{"compound": "PbIrPAs", "space_group": "P3m1, No. 156", "system": "+1% biaxial strain in the (0001) plane", "method": "LDA", "electronic density of states near the Fermi level (within about 0.2 eV) [states/eV per atom]": 0.413, "Fermi-surface average of vF [10⁵ m/s]": 6.472}
{"compound": "CaCd2Sb2", "space_group": "P-3m1, No. 164", "method": "r2SCAN", "bulk modulus [GPa]": 45}
{"compound": "Ta2O5", "space_group": "Cmmm, No. 65", "system": "+2% biaxial strain in the (100) plane", "method": "RPBE", "computed band gap [eV]": 2.05, "experiment": "unstrained Ta2O5 (phase not stated): band gap 4.0 eV"}
{"compound": "HfTaN2", "space_group": "P-6m2, No. 187", "system": "at 4 GPa", "method": "rSCAN", "volume per atom [Å3/atom]": 10.9}
{"compound": "Nb4BCTe2", "space_group": "P-3m1, No. 164", "method": "r2SCAN", "electronic density of states near the Fermi level (within about 0.2 eV) [states/eV per atom]": 0.476}
{"compound": "GeSi2N4", "space_group": "Pm", "system": "+0.75% biaxial strain in the (100) plane", "method": "MACE-MPA-0 (machine-learned potential)", "E(ε) − E(0) [meV atom⁻¹]": 1.533, "average in-plane stress (tensile positive) [GPa]": 2.901}
{"compound": "InN", "space_group": "F-43m, No. 216", "system": "-2% biaxial strain in the (001) plane", "method": "PET-OMat-S (machine-learned potential)", "remark": "without LO-TO splitting", "ω_max(Γ) [cm^-1]": 457, "experiment": "InN (F-43m): highest zone-centre phonon 457 cm⁻¹ (film, Raman scattering)"}
{"compound": "CoNi2Al3", "space_group": "P4/mmm, No. 123", "system": "+1% biaxial strain in the (001) plane", "method": "WC", "computed band gap [eV]": 0.00}
{"compound": "B1 CrN", "method": "PBEsol", "remark": "not the ground state", "c12 [GPa]": 102.1, "c44 [GPa]": 66.85, "largest single-site spin moment (m_max) [Bohr magnetons]": 1.748, "Poisson's ratio (Voigt–Reuss–Hill average)": 0.303, "polycrystalline P-wave velocity [km/s]": 7.329, "speed of sound (shear waves, polycrystal) [km/s]": 3.898, "experiment": "ordered moment 2.4 μB (for Cr, in the orthorhombic phase below the Néel point, by neutron diffraction); CrN (Fm-3m): Poisson's ratio 0.22 (film)"}
{"compound": "In4Ga4P3As5", "space_group": "P3m1", "method": "PBE", "volume per atom [Å3/atom]": 25.5}
{"compound": "Pb2ZrNbO6", "space_group": "R3m, No. 160", "method": "PBEsol", "formation energy from the elements [eV/atom]": -2.29}
{"compound": "Sn4S4Se3Te", "space_group": "Pm, No. 6", "method": "LDA", "remark": "doubtful: it includes the strain energy of another functional's geometry", "formation energy from the elements [eV/atom]": -0.37}